Computed values

| Compound | Space group | Case | experimental value | Functional | Remark | Result |
|---|---|---|---|---|---|---|
| Li7TaS6 | #146 | - | - | LAK | doubtful: it includes the strain energy of another functional's geometry | ΔHf -1.40 eV per atom |
| YTaCu2Si4 | P4mm | +2.4% biaxial strain in the (110) plane | - | rSCAN | - | near-Fermi-level density of states (DOS, window half-width ≈ 0.2 eV) 0.266 states/eV per atom |
| HfWCoSi2 | #119 | - | - | r2SCAN+rVV10 | doubtful: it includes the strain energy of another functional's geometry | ΔHf -0.29 eV per atom |
| CaHoPd2 | Fm-3m | -1.5% biaxial strain in the (001) plane | - | DFT (PBEsol) | not the ground state | average electron speed at the Fermi level 1.076 10⁵ m/s; degree of spin polarisation around EF -83.94 %; maximum site-projected spin moment 3.540 Bohr magnetons; E(ε) − E(0) 2.481 meV atom⁻¹; ⟨σ∥⟩ (tension positive) -1.691 GPa |
| YAlO3 | #167 | - | - | DFT-LDA | - | calculated minimum direct energy gap 5.053 eV |
| FeB2 | #62 | (010) plane strained biaxially by +2%, remaining dimensions unchanged | - | HSE06 hybrid DFT | - | calculated minimum direct energy gap 1.410 eV |
| Ba2ScTaO6 | #123 | -3.6% isotropic strain within the (001) plane | - | DFT (PBE) | - | a-axis lattice constant 3.982 angstrom; c lattice constant 8.614 angstrom; density ρ 7.252 g cm⁻³; mean NN distance 2.153 angstrom; shortest Sc–X distance (X in the first shell) 1.991 angstrom; d_max from Sc to its first coordination shell 2.314 angstrom |
| Li9Ge4 | #194 | uniaxial strain ε = +1.2% along [0001] | - | PET-MAD-S 1.6 (machine-learned potential) | - | E(ε) − E(0) 0.731 meV atom⁻¹; uniaxial stress σ (positive in tension) 1.242 GPa |
| Ga5AlAs6 | #21 | - | - | MACE-MPA-0 (machine-learned potential) | - | ΔHf -0.37 eV per atom |
| WMoO6 | Pmm2 | +2.4% biaxial strain in the (001) plane, other dimensions held | - | HSE06@PBE | - | calculated minimum direct energy gap 2.247 eV |
| CrNbS4 | Cmmm | - | - | DFT (PBEsol) | - | near-Fermi-level density of states (DOS, window half-width ≈ 0.2 eV) 0.507 states/eV per atom; degree of spin polarisation around EF 25.02 % |
| akimotoite (MgSiO3) | - | - | shear modulus = 132 GPa (akimotoite), C11 = 472 GPa (ilmenite, single crystal), C12 = 168 GPa (ilmenite, single crystal), C13 = 70 GPa (ilmenite structure, 298 K), C33 = 382 GPa (ilmenite structure, 298 K); MgSiO3 (phase not stated): Young's modulus = 90 GPa (ceramic) | rigid-ion Morse (force field) | - | arithmetic mean of the Voigt and Reuss shear moduli 76.79 GPa; Hill-averaged Young's modulus 203.0 GPa; elastic constant C11 361.7 GPa; elastic constant C12 154.0 GPa; elastic constant C13 81.93 GPa; elastic constant C33 354.0 GPa |
| SrV2C2 | #99 | opposite spins on successive (100) layers | - | DFT (PBE) | - | total magnetic moment per atom 0.00 μB/atom |
| ordered Sn0.375Ge0.625 | #6 | +1% isotropic strain within the (001) plane | - | r2SCAN meta-GGA | - | d_max from Sn to its first coordination shell 2.751 angstrom; out-of-plane strain normal to (001) -0.489 % |
| Ni3S2 | R32 | +2.4% biaxial strain in the (11-20) plane | unstrained Ni3S2 (R32): band gap = 0 eV (a metal, no gap) | DFT-LDA | - | calculated band gap 0.00 eV |
| Ca2Ag3Ga3 | #6 | - | - | DFT (PBEsol) | - | near-Fermi-level density of states (DOS, window half-width ≈ 0.2 eV) 0.474 states/eV per atom |
| InGaAlP3 | #44 | - | - | PET-OMat-S (machine-learned potential) | - | ΘD (elastic) 386.8 K |
| ordered Hf0.5Zr0.5O2 | #7 | (001) plane strained biaxially by -2.4%, remaining dimensions unchanged | - | DFT (PBE) | doubtful | electron effective mass 1.82 mₑ |
| Ca2SbPO6 | #225 | - | - | DFT (PBE) | - | atomic volume 12.2 Å³ per atom |
| CuAlCl4 | #10 | uniaxial strain ε = -1.2% along [100] | - | PBE+D3(BJ) | - | d_max from Cu to its first coordination shell 2.617 angstrom; average transverse strain 0.064 % |
| RbKH4N2 | Pm | - | - | r2SCAN meta-GGA | doubtful | directional harmonic mean hole mass ⟨1/mh*⟩⁻¹ 1.829 mₑ |
| TiMoN2 | #25 | - | - | BLYP | - | ΔHf -0.99 eV per atom |
| wurtzite InSb | #186 | -1.5% isotropic strain within the (0001) plane | - | r2SCAN+rVV10 | - | lowest zone-center optical phonon frequency (negative if imaginary) 32.64 cm-1 |
| AgAu3Cu2Sn2 | #6 | - | - | PET-MAD-S 1.6 (machine-learned potential) | - | bulk elastic modulus 93 GPa |
| WMoO5 | I4mm | - | - | DFT (PBE) | - | near-Fermi-level density of states (DOS, window half-width ≈ 0.2 eV) 0.414 states/eV per atom |
| hexagonal-diamond Ge | - | -1.6% isotropic strain within the (10-10) plane | unstrained Ge (Fd-3m): volume = 22.63 Å³/atom (diffraction) | Tersoff (force field) | - | atomic volume 22.1 Å³ per atom |
| half-Heusler NbCoSb | #216 | +1.6% isotropic strain within the (001) plane | - | DFT-LDA | - | calculated band gap 0.00 eV |
| Cs3ClBr2 | #187 | - | - | DFT (PBE) | - | bulk elastic modulus 11 GPa |
| NiAg2O4 | I41/a | - | - | PET-OMAD-S (machine-learned potential) | - | elastic constant C44 16.23 GPa; Poisson's ratio (Hill) 0.370; polycrystalline longitudinal elastic wave velocity vl 4.899 km/s; isotropic aggregate VS 2.223 km/s; ΘD (elastic) 332.0 K |
| ordered Sc0.5Ga0.5N | #123 | +1.5% isotropic strain within the (001) plane | - | DFT (PBEsol) | - | E(ε) − E(0) 5.107 meV atom⁻¹; ⟨σ∥⟩ (tension positive) 5.358 GPa |
| ordered In0.25Al0.75P0.5As0.5 | #25 | -1.5% isotropic strain within the (010) plane | - | DFT (PBEsol) | - | d_max from Al to its first coordination shell 2.449 angstrom; out-of-plane strain normal to (010) 1.073 % |
| B1 HfC | - | uniaxial strain ε = +1.5% along [001] | - | SevenNet-l3i5 (machine-learned potential) | - | lowest zone-center optical phonon frequency (negative if imaginary) 265.3 cm-1 |